First-principles data

In experiments on SiC (F-43m), the volume is 10.35 Å³/atom (diffraction). We ran DFT (PBE) on 3C-SiC [F-43m] and found that its cell volume per atom is 10.5 Å3/atom.
When ordered Al2Mg0.5Zn0.5O4 [F-43m] is calculated with r2SCAN+D3(BJ) (remark: doubtful: it includes the strain energy of another functional's geometry), the enthalpy of formation is -3.08 eV per atom.
When TiBi2AlO6 [R-3] is calculated with DFT (PBEsol), the cell volume per atom is 11.4 Å3/atom.
When WTiO4(100) surface [I-4m2] (3.9 Å film) is calculated with DFT (PBE), the work function is 3.96 eV.
When TiNbSi2(010) surface [Immm] (8.9 Å film) is calculated with rev-vdW-DF2, the work function is 4.06 eV.
When BeCd2SSe2(010) surface [Imm2] (18.4 Å film) is calculated with SCAN, the calculated E_gap is 1.57 eV.
When In5AlN6(10-10) surface [P31m] (5.2 Å film) is calculated with DFT (PBEsol), the surface formation energy is 1.57 J/m².
We ran r2SCAN meta-GGA on the (100) surface of ZrTaIr2Si2 [Pmn21] (3.9 Å film) and found that its mean density of states in a window of roughly ±0.2 eV centred on EF is 0.598 states/eV per atom.